Simulation summary

Crystal & Space group & Case & measured & Theory & Remark & Result \\
\hline
GeHfO$_{3}$ & R3m & - & - & SevenNet-0 (machine-learned potential) & - & volume per atom 14.3 Å^3/atom \\
FeNiGa$_{2}$ & P4/mmm & Ru dopant on a Fe site, 1 in every 8 substituted & - & rMS-RPBEl & doubtful: it includes the strain energy of another functional's geometry & energy of substitution -0.34 eV \\
ZrTi5C6 & C2/m & neutral Ti vacancy (site 2 of 3), 36-atom cell & - & r2SCAN & - & mean density of states in a window of roughly ±0.4 eV centred on E$_{F}$ 0.236 states/eV per atom \\
TaMo2ReSe8 & #25 & Nb on the Mo site (Nb(Mo)) (site 2 of 2), 1/4 substitution & - & rev-vdW-DF2 & - & mean density of states in a window of roughly ±0.4 eV centred on E$_{F}$ 0.365 states/eV per atom; total magnetization of the cell 0.001 μ_B; largest local magnetic moment (spin contribution) 0.000 μ_B \\
In5NP2Sb2 & R3m & (11-20) surface, 6.3 Å film & - & rev-vdW-DF2 & doubtful: it includes the strain energy of another functional's geometry & specific surface energy 0.46 J/m2 \\
geikielite (magnesium titanate) & - & Bi dopant on a Mg site, 1 in every 8 substituted & - & PBEsol & - & energy of substitution 5.73 eV \\
KLi2LuSb2 & P-3m1 & Hf substituting for Lu, 1 in 4 & - & r2SCAN & - & total magnetization of the cell 1 μ_B; largest local magnetic moment (spin contribution) 0.489 μ_B \\
YRuSn$_{3}$(100) surface & I4mm & thickness t = 7.0 Å & - & r2SCAN & - & average nearest-neighbor distance 2.706 Å \\
Li$_{5}$ReN$_{4}$(010) surface & Pmmn & thickness t = 6.7 Å & - & HSE06 & - & calculated min. direct gap 3.361 eV \\
Rb$_{2}$LiVO$_{4}$ & Cmc2$_{1}$ & neutral Rb interstitial, 32-site supercell & undoped Rb2LiVO4 (orthorhombic Cmc21): band gap = 3.8 eV (powder, UV-vis-NIR diffuse reflectance) & DD-RSH-CAM & doubtful & calculated widest band gap in the vicinity of the Fermi level 5.649 eV; calculated HOMO-LUMO gap 5.649 eV \\
Hf2N & Pnnm & (001) surface, 8.0 Å film & - & optB88-vdW & - & mean density of states in a window of roughly ±0.2 eV centred on E$_{F}$ 0.788 states/eV per atom \\
Pt$_{2}$PdAu$_{9}$ & P4/mmm & neutral antisite Au on the Pt sublattice, 24-atom supercell, elemental reference states & - & PBEsol & - & formation energy -0.28 eV \\
Nb$_{9}$Mo$_{7}$ & Pm-3m & - & - & vdW-DF3-opt2 & - & mean density of states in a window of roughly ±0.4 eV centred on E$_{F}$ 0.770 states/eV per atom \\
Pd$_{3}$PtSi$_{8}$ & C2/m & - & - & HISS & - & calculated bandgap energy 0.00 eV \\
Zr$_{5}$InPb$_{3}$ & P6$_{3}$/mcm & - & - & LDA & - & mean density of states in a window of roughly ±0.4 eV centred on E$_{F}$ 0.715 states/eV per atom \\
Sn$_{5}$Ge$_{9}$ & Cm & neutral Sn-site vacancy (site 2 of 5), Ge-rich limit, 42-atom supercell & - & HSE06 & doubtful: it includes the strain energy of another functional's geometry & formation energy 3.08 eV \\
NiCuIn$_{4}$(101) surface & P4/mmm & thickness t = 10.7 Å & - & LDA & doubtful & mean density of states in a window of roughly ±0.2 eV centred on E$_{F}$ 0.500 states/eV per atom \\
Ga5Al7 & C2/m & (100) surface, 6.6 Å film & - & HSE06 & doubtful: it includes the strain energy of another functional's geometry & specific surface energy 0.62 J/m2 \\
ordered HfS$_{1.5}$Se$_{0.5}$ & P2$_{1}$/m & two-dimensional crystal, 3-layer-thick film & - & LDA & - & VBM depth below vacuum 6.16 eV \\
CeY$_{3}$S$_{6}$(010) surface & P2$_{1}$/m & thickness t = 5.9 Å & - & HSE06 & - & largest local magnetic moment (spin contribution) 0.980 μ_B \\
Zr$_{2}$Sn$_{2}$S$_{7}$Se & Pm & two-dimensional crystal, layer count 1 & - & r²SCAN+rVV10 & - & VBM depth below vacuum 6.84 eV \\
ZnSnPAs & I2$_{1}$2$_{1}$2$_{1}$ & Pb dopant on a Sn site, dopant: Pb, 10% & - & HSE06 & - & length of lattice vector a 5.766 Å; length of lattice vector b 5.794 Å; unit-cell edge length c 11.60 Å; mean distance between the dopant and its 4 nearest neighbours 2.642 Å; change in average atomic volume 0.497 % \\
Mg$_{4}$IrPtAl$_{2}$ & P-6m2 & Ag dopant on a Pt site, 1 in every 4 substituted & - & LDA & doubtful: it includes the strain energy of another functional's geometry & energy of substitution 2.10 eV \\
Ba2YNbO6 & Fm-3m & (110) surface, 11.9 Å film & - & PBEsol & - & specific surface energy 1.29 J/m2 \\
Ca$_{2}$ZnGa$_{6}$(110) surface & C2/m & thickness t = 10.1 Å & - & WC & - & calculated bandgap energy 0.00 eV \\
Sr$_{2}$Pd$_{6}$BSi & C2/m & neutral interstitial H, 30-atom supercell, elemental reference states & - & MACE-MPA-0 (machine-learned potential) & - & formation energy 0.02 eV \\
PdNi$_{5}$(10-10) surface & P-62m & thickness t = 3.8 Å & - & MEAM (force field) & - & specific surface energy 1.82 J/m2 \\
Y$_{3}$PdIn$_{5}$ & P-62m & - & - & PBEsol+U & - & mean density of states in a window of roughly ±0.4 eV centred on E$_{F}$ 0.346 states/eV per atom \\
Al$_{5}$Si(10-10) surface & P-62m & thickness t = 8.4 Å & - & PBEsol & - & mean density of states in a window of roughly ±0.2 eV centred on E$_{F}$ 0.439 states/eV per atom \\
Ti$_{5}$Al$_{2}$CN$_{2}$ & R-3m & neutral Ti-site vacancy (next to 3 C), 40-site supercell & - & optPBE-vdW & - & mean density of states in a window of roughly ±0.4 eV centred on E$_{F}$ 0.575 states/eV per atom \\
TiTa$_{2}$W$_{2}$Mo$_{4}$(100) surface & C2/m & thickness t = 12.8 Å & - & r2SCAN & - & mean density of states in a window of roughly ±0.2 eV centred on E$_{F}$ 0.714 states/eV per atom \\
Rb$_{3}$LuSc$_{2}$Po$_{6}$ & C2/m & - & - & HSE06 & - & G$_{H}$ 16.41 GPa; modulus of elasticity (Hill average) 41.01 GPa; mixing enthalpy with respect to R-3m RbScPo$_{2}$ and R-3m RbLuPo$_{2}$ 2.037 meV per atom; ν$_{VRH}$ 0.250; longitudinal sound velocity v$_{l}$ (polycrystalline) 2.744 km/s; transverse elastic wave velocity in the polycrystal 1.585 km/s \\